[r2SCAN+U+rVV10] beta-V2O5: volume = 11.1 Å3/atom [experiment: V2O5 (Pmmn): volume 12.80 Å³/atom (292 K, diffraction)]
[r2SCAN meta-GGA] Sc2Hf3Ir3Cu2Sn2Sb3 in P3m1: volume = 20.2 Å3/atom
[HSE06+D3] NdYSeS2 in Pnma, #62: volume = 22.4 Å3/atom
[HSE06 hybrid DFT] Cu12Zn6Ge5TeSe24 in C2, #5: volume = 22.5 Å3/atom
[r2SCAN+rVV10] Mo8TcSb in Cmcm, #63, no spin: volume = 16.5 Å3/atom
[r2SCAN meta-GGA] ThTcGaH2 in P63/mmc: volume = 14.0 Å3/atom
[r2SCAN meta-GGA] MnFe3CoAs4 in Cm, #8: volume = 15.5 Å3/atom
[HSE06 hybrid DFT] Li5CuS3 in I-4m2, #119: volume = 14.9 Å3/atom
[r2SCAN meta-GGA] Mg4TiO5 in I4/mmm, #139: volume = 9.5 Å3/atom
[r2SCAN meta-GGA] ScTi2TaC4 in R-3m, #166: volume = 11.0 Å3/atom
[r2SCAN meta-GGA] K6FeSi8 in P-1, #2, no spin: volume = 30.0 Å3/atom
[r2SCAN meta-GGA] Sc2B3C in Pmma, #51: volume = 9.5 Å3/atom
[DFT (PBEsol)] Cs2MgAu9 in Pmm2, #25: volume = 22.3 Å3/atom
[r2SCAN meta-GGA] BeCdSi2As4 in I-4, #82: volume = 21.4 Å3/atom
[r2SCAN meta-GGA] Hf4Ta4GeSi8As3SeS3 in Cm, #8: volume = 16.6 Å3/atom
[r2SCAN meta-GGA] Ca3BN3 in P4/mmm, #123: volume = 14.6 Å3/atom [experiment: volume 14.78 Å³/atom (diffraction)]